DFT results

When Mo5W3N8 [P-6m2, no. 187] (+0.75% axial strain in the [0001] direction) is calculated with DFT (PBEsol), the average volume per atom is 9.9 Å³/atom.
When Zn5Mg2O7 [Cm, no. 8] ((001) in-plane biaxial strain of -1.2%) is calculated with DFT (PBEsol), the average volume per atom is 11.7 Å³/atom.
When Pb3C2Ge [P3m1, no. 156] is calculated with DFT (PBEsol), the average volume per atom is 21.9 Å³/atom.
We ran MACE-MPA-0 (machine-learned potential) on ZnBeSTe [Cm, no. 8] and found that its average volume per atom is 21.1 Å³/atom.
We ran PET-MAD-S 1.6 (machine-learned potential) on Mo5Nb3 [C2/m, no. 12] and found that its average volume per atom is 16.5 Å³/atom.
We ran DFT (PBE) on ZrTaNb2N4 [P2/m] (at 2.5 GPa) and found that its average volume per atom is 11.0 Å³/atom.
We ran SCAN on cubic BiK3 [Fm-3m, no. 225] and found that its average volume per atom is 39.6 Å³/atom. As measured, BiK3 (P63/mmc) has a volume of 45.17 Å³/atom (diffraction).
We ran r2SCAN meta-GGA on MnLiO2 [Pmmn, no. 59] and found that its average volume per atom is 9.1 Å³/atom. As measured, it has a volume of 9.23 Å³/atom (diffraction).
We ran DFT (PBEsol) on rutile SnO2 [P42/mnm, no. 136] and found that its average volume per atom is 12.2 Å³/atom. In experiments on it, the volume is 11.92 Å³/atom (diffraction).
When cubic BaSnO3 [Pm-3m] (+1% uniaxial strain along [001]) is calculated with DFT (PBEsol), the average volume per atom is 14.1 Å³/atom. In the lab, unstrained BaSnO3 (Pm-3m) shows a volume of 13.87 Å³/atom (diffraction).
We ran DFT-LDA on InAl3 [I4/mmm, no. 139] and found that its average volume per atom is 18.1 Å³/atom.
When Ni2BaPAs [I4mm, no. 107] is calculated with DFT (PBEsol), the average volume per atom is 18.7 Å³/atom.
We ran DFT (PBEsol) on ZrW4N5 [I4/m, no. 87] (at a pressure of 3 GPa) and found that its average volume per atom is 10.5 Å³/atom.
We ran SevenNet-l3i5 (machine-learned potential) on Zr2Al [I4/mcm] (-0.5% biaxial strain in the (001) plane) and found that its average volume per atom is 21.0 Å³/atom.
We ran PET-MAD-S 1.6 (machine-learned potential) on AlN ((0001) in-plane biaxial strain of +3.6%) and found that its average volume per atom is 10.9 Å³/atom. Experimentally, unstrained AlN (P63mc) has a volume of 10.43 Å³/atom (diffraction).
When InBNSb [P3m1, no. 156] ((0001) in-plane biaxial strain of -1.2%) is calculated with r2SCAN meta-GGA, the average volume per atom is 17.0 Å³/atom.
We ran MACE-MPA-0 (machine-learned potential) on antifluorite SnMg2 [Fm-3m, no. 225] and found that its average volume per atom is 25.9 Å³/atom. Experimentally, SnMg2 (Fm-3m) has a volume of 25.80 Å³/atom (diffraction).
We ran PET-OMat-S (machine-learned potential) on MoW6 [Fmmm, no. 69] and found that its average volume per atom is 16.1 Å³/atom.
When CdZnS2 [P3m1] (-1.2% biaxial strain in the (0001) plane) is calculated with AM05, the average volume per atom is 21.7 Å³/atom.
We ran DFT (PBE) on InN and found that its average volume per atom is 16.1 Å³/atom. Experiment gives InN (P63mc) a volume of 15.39 Å³/atom (diffraction).
When Al2CuRu [Cmmm, no. 65] ((100) in-plane biaxial strain of -1%) is calculated with PET-MAD-S 1.6 (machine-learned potential), the average volume per atom is 12.9 Å³/atom.
When ZnCdLi2F6 [R3, no. 146] (+2.4% axial strain in the [11-20] direction) is calculated with WC, the average volume per atom is 11.2 Å³/atom.
When cubic perovskite TiBaO3 is calculated with CHGNet 0.3.0 (machine-learned potential), the average volume per atom is 13.2 Å³/atom. When TiBaO3 (Pm-3m) is measured, the volume is 12.89 Å³/atom (diffraction).
When Cd2RhMn [Fm-3m, no. 225] is calculated with DFT (PBE), the average volume per atom is 17.2 Å³/atom.